Simulation summary

We ran DFT (PBEsol) on vanadium fluoride (V2F) (space group Fmmm) and found that its calculated band gap is 0.00 eV.
When InB3N4 (space group Imm2) is calculated with r²SCAN+rVV10, the calculated band gap is 0.25 eV.
As measured, Nb2O5 (orthorhombic T-phase, Pbam) has a band gap of 3.42 eV (powder, UV-vis spectroscopy). We ran HSE06@PBE on Nb2O5 (space group I4/mmm) and found that its calculated smallest direct gap is 2.897 eV.
When lithium osmium iron nitride (Li2OsFeN6) (space group R-3) is calculated with DFT-LDA, the density of states within about 0.2 eV of the Fermi level is 0.722 states/eV per atom and the largest spin moment on one atom is 0.204 μB.
We ran DFT (PBEsol) on indium aluminum nitride (InAlN2) (space group P3m1) (+1.5% uniaxial strain parallel to [0001]) and found that its energy relative to the unstrained cell is 2.235 meV/atom and its uniaxial stress, positive in tension is 3.940 GPa.
We ran MACE-MPA-0 (machine-learned potential) on intermetallic Li2NiIn (space group F-43m) (with the lattice vectors of Li2PdIn) and found that its lowest optical phonon at the zone centre (negative if imaginary) is 111.6 cm⁻¹.
When calcium strontium manganese oxide (CaSrMn2O6) (space group P4/mmm) is calculated with DFT-LDA (remark: not the ground state), the net moment is 0.58 μB per atom.
We ran r2SCAN meta-GGA on HfGeO4 (space group I-4m2) (remark: doubtful: it includes the strain energy of another functional's geometry) and found that its energy of formation is -2.76 eV per atom.